DFT results

InGaP2 (space group Cm) (at 0.5 GPa) was studied in GFN1-xTB (tight binding), where its volume equals 23.9 Å³/atom.
Within DFT-PBE, GeNi2O4 (space group I-42m) is found to have a formation energy of -0.93 eV/atom.
Within DFT-r2SCAN, PbV3O7 (space group P21/m) is found to have a net magnetic moment of 0.27 μB/atom.
WMoAsP (space group Pmm2) (ε_[010] = +1.5%, uniaxial) was studied in DFT-PBE, where its density of states within about 0.4 eV of the Fermi level equals 0.483 states/eV per atom, its energy relative to the unstrained cell equals 2.970 meV/atom and its uniaxial stress, positive in tension equals 3.996 GPa.
PbV3Ge4 (space group Amm2) was studied in SevenNet-0 (machine-learned potential) (remark: doubtful: it relaxed to a cell whose proportions differ from the given one's by over 8%; without LO-TO splitting), where its highest zone-center phonon frequency equals 288 cm-1.
TaRuSi (space group Ima2) ((001) in-plane biaxial strain of +2%, no out-of-plane cell relaxation) was studied in SevenNet-0 (machine-learned potential), where its energy relative to the unstrained cell equals 17.14 meV/atom and its mean in-plane stress, positive in tension equals 8.285 GPa.
LaYAl2O6 (space group R32) (biaxial ε_∥ = -1%, (10-10) plane) was studied in MACE-MPA-0 (machine-learned potential), where its mean in-plane stress, positive in tension equals -4.223 GPa.
Within DFT-PBEsol, Zr2CrB2 (space group P4/mbm) (biaxial ε_∥ = +2%, (001) plane) (remark: not the ground state) is found to have a density of states within about 0.2 eV of the Fermi level of 0.699 states/eV per atom, a spin polarisation near the Fermi level of -46.89 % and a largest spin moment on one atom of 1.038 μB.
cadmium gallium oxide (CdGa2O4) (space group R3m) (shear strain of +4.5% between the [1-100] and [0001] directions) was studied in DFT-PBE (remark: doubtful), where its hole mass (harmonic mean over directions) equals 2.168 m_e.
Within PBE+U, BaCoP2O7 (space group P-1) is found to have a lattice constant a of 5.370 Å, a lattice constant b of 7.555 Å and a lattice constant c of 7.661 Å. As measured, it has a = 5.323 Å (diffraction, on the paper's own axes).
MgAgZnSn (space group F-43m) was studied in revPBE+D3(BJ), where its volume equals 18.8 Å³/atom.
Within Stillinger-Weber (force field), Cd4HgS2Te3 (space group Cm) (biaxial ε_∥ = -2%, (100) plane) is found to have an energy relative to the unstrained cell of 6.610 meV/atom and a mean in-plane stress, positive in tension of -1.781 GPa.